{"compound": "CsCl-type LaTl", "space_group": "Pm-3m", "method": "PET-OMat-S (machine-learned potential)", "volume per atom [Å³ per atom]": 31.8, "measured": "volume 30.49 Å³/atom (diffraction)"}
{"compound": "ZrMnO3", "space_group": "R-3", "method": "r²SCAN", "volume per atom [Å³ per atom]": 12.2}
{"compound": "ZnFr2F5", "space_group": "P4/mmm", "system": "[110] axis strained uniaxially by +2%", "method": "PBEsol", "volume per atom [Å³ per atom]": 22.4}
{"compound": "Cu3In", "space_group": "I4/mmm", "method": "r²SCAN+rVV10", "volume per atom [Å³ per atom]": 13.6}
{"compound": "AlCuOs", "space_group": "P4/nmm", "method": "HSE06", "volume per atom [Å³ per atom]": 13.2}
{"compound": "ScTiRe4", "space_group": "F-43m", "method": "MS1", "volume per atom [Å³ per atom]": 16.4}
{"compound": "Al4Se3S", "space_group": "Cm", "method": "LDA", "volume per atom [Å³ per atom]": 23.2}
{"compound": "Al2CaB2O7", "space_group": "R32", "system": "under 8 GPa pressure", "method": "PBEsol", "volume per atom [Å³ per atom]": 12.2}
{"compound": "Sn2Ba4SeS7", "space_group": "P1", "method": "r²SCAN", "volume per atom [Å³ per atom]": 30.8}
{"compound": "Ga4PSb3", "space_group": "R3m", "method": "r²SCAN", "volume per atom [Å³ per atom]": 26.6}
{"compound": "CaSrI4", "space_group": "P2/m", "method": "MACE-MPA-0+D3(BJ) (machine-learned potential)", "volume per atom [Å³ per atom]": 42.4}
{"compound": "C3GeSi6", "space_group": "R3m", "method": "PET-OMat-S (machine-learned potential)", "volume per atom [Å³ per atom]": 14.2}
{"compound": "GaCuRh2", "space_group": "Fm-3m", "method": "PET-MAD-S 1.6 (machine-learned potential)", "volume per atom [Å³ per atom]": 13.1}
{"compound": "SnHf2S6", "space_group": "P-3m1", "system": "under 1.5 GPa pressure", "method": "r²SCAN+D3(BJ)+SOC", "volume per atom [Å³ per atom]": 21.6}
{"compound": "AuCd", "space_group": "Pnma", "method": "PBEsol", "volume per atom [Å³ per atom]": 18.1, "measured": "AuCd (Pm-3m): volume 18.30 Å³/atom (diffraction)"}
{"compound": "Ba2CuAg", "space_group": "R3m", "method": "r²SCAN+SOC", "volume per atom [Å³ per atom]": 39.0}
{"compound": "2H delafossite silver indium oxide", "method": "r²SCAN", "volume per atom [Å³ per atom]": 14.8, "measured": "AgInO2 (R-3m): volume 14.63 Å³/atom (diffraction)"}
{"compound": "Na2K3RbAs2", "space_group": "P3m1", "system": "[11-20] axis strained uniaxially by -1%", "method": "vdW-DF-cx", "volume per atom [Å³ per atom]": 32.7}
{"compound": "RhTi2", "space_group": "I4/mmm", "system": "[001] axis strained uniaxially by -1%", "method": "PET-MAD-S 1.6 (machine-learned potential)", "volume per atom [Å³ per atom]": 15.2}
{"compound": "full-Heusler Ru2VSi", "system": "under 5 GPa pressure", "method": "PBEsol", "remark": "not the ground state", "volume per atom [Å³ per atom]": 12.4}
{"compound": "CaS3", "space_group": "Aea2", "system": "-1.5% biaxial strain in the (001) plane", "method": "r²SCAN", "volume per atom [Å³ per atom]": 22.1}
{"compound": "Ir4Cu3Ge2", "space_group": "P-3m1", "method": "rVV10", "volume per atom [Å³ per atom]": 14.1}
{"compound": "Zn3YAs3", "space_group": "P63/mmc", "method": "HSE06", "volume per atom [Å³ per atom]": 21.6}
{"compound": "Ga5InSb6", "space_group": "P3m1", "method": "MACE-MPA-0+D3(BJ) (machine-learned potential)", "volume per atom [Å³ per atom]": 29.7}